BaMg2P2O8(10-11) surface [P-3], slab thickness = 8.0 Å by HSE06 => calculated E_g (direct) 5.970 eV
AgAt(110) surface [F-43m], slab thickness = 9.4 Å by HLE17 => calculated E_g (direct) 2.305 eV
Sr2ZnPAs(100) surface [Cmc21], slab thickness = 8.4 Å by optB88-vdW => calculated E_g (direct) 0.507 eV
Ca2HfPbO6(010) surface [P21/c], slab thickness = 11.6 Å by HSE06 => calculated E_g (direct) 3.408 eV
SrS3(010) surface [Aea2], slab thickness = 4.0 Å by HISS => calculated E_g (direct) 3.079 eV
MgGa2Te4(101) surface [I-42m], slab thickness = 5.4 Å by PBEsol => calculated E_g (direct) 1.165 eV
Sn2PtS6 [C2/m], sheet, 1 layer by HSE06+D3 => calculated E_g (direct) 2.915 eV
In3Ga2P2As3(010) surface [Cm], slab thickness = 4.1 Å by r²SCAN+D3(BJ)-ATM => calculated E_g (direct) 2.083 eV
Rb2Te5(110) surface [C2/m], slab thickness = 6.7 Å by rMS-RPBEl => calculated E_g (direct) 1.369 eV
HgGeS(11-20) surface [P3m1], slab thickness = 8.9 Å by HSE06 => calculated E_g (direct) 1.514 eV
Hg2SeTe [Pmn21], (010) surface, 9.0 Å film by HSE06 => calculated E_g (direct) 1.200 eV
AgCuTl2Cl6(100) surface [I4/mmm], slab thickness = 6.9 Å by HSE06 => calculated E_g (direct) 1.056 eV
ScInAl2N4 [C2/m], (010) surface, 7.6 Å film by HSE06 => calculated E_g (direct) 0.841 eV
Lu2ZrO5(001) surface [Cmcm], slab thickness = 16.1 Å by r2SCAN => calculated E_g (direct) 3.718 eV
Pb4Se3Te(100) surface [Imm2], slab thickness = 15.5 Å by HISS+SOC => calculated E_g (direct) 0.263 eV
Cd3S2Te(100) surface [Imm2], slab thickness = 4.3 Å by HSE06 => calculated E_g (direct) 2.986 eV
MgAgP(110) surface [F-43m], slab thickness = 8.6 Å by HSE06 => calculated E_g (direct) 0.789 eV
HfZrS2Se2 [Pm], sheet, 1 layer by HSE06+D3(BJ) => calculated E_g (direct) 1.493 eV, m_h* (harmonic average over directions) 0.221 m0
Sn2InSbSe5 [Cmc21], isolated sheet, 1-layer by HSE12s => calculated E_g (direct) 1.660 eV
Pb2CdSe2Te(11-20) surface [P-3m1], slab thickness = 8.6 Å by r2SCAN => calculated E_g (direct) 1.710 eV
CsAuSe3(001) surface [C2/c], slab thickness = 3.5 Å by r2SCAN => calculated E_g (direct) 2.292 eV
Li2ZnSiS4 [I-4] by r²SCAN+D4 => calculated E_g (direct) 3.883 eV
Pb2SeTe(100) surface [Pmn21], slab thickness = 11.1 Å by HSEsol (remark: doubtful: the cells may differ in a second way, such as a distortion that only some of them made, so their differences needn't come from the stated change) => calculated E_g (direct) 1.187 eV; vs lab value: bulk PbSe0.5Te0.5 (alloy, Fm-3m): band gap 0.3 eV (300 K, optical gap)
YbBr2(010) surface [Pbcn], slab thickness = 8.1 Å by HSE06 => calculated E_g (direct) 3.054 eV
BeCN2, (100) slab, about 9 Å thick, orientation given in the ordered crystal's axes, with germanium in place of the outermost carbon by r2SCAN => calculated E_g (direct) 1.141 eV
Gd2S3-type Y2O3(001) surface, slab thickness = 12.8 Å by r2SCAN => calculated E_g (direct) 3.065 eV; vs lab value: bulk Y2O3 (Ia-3): band gap 5.6 eV (approximate)
K2SnBr4(100) surface [C2/m], slab thickness = 6.2 Å by GW (G₀W₀@r²SCAN) => calculated E_g (direct) 5.410 eV
Ge9C(010) surface [Cm], slab thickness = 7.7 Å by HSE03 => calculated E_g (direct) 0.457 eV
KZnP(11-20) surface [P63/mmc], slab thickness = 6.1 Å by r2SCAN => calculated E_g (direct) 1.435 eV
Tl2ZnF4(100) surface [I4/mmm], slab thickness = 6.2 Å by HISS => calculated E_g (direct) 4.375 eV
Ba2Ti3Se8(110) surface [C2/m], slab thickness = 19.8 Å by sX-LDA => calculated E_g (direct) 1.400 eV
MgCdHg3S5(11-20) surface [R3m], slab thickness = 6.2 Å by HSE06 => calculated E_g (direct) 2.243 eV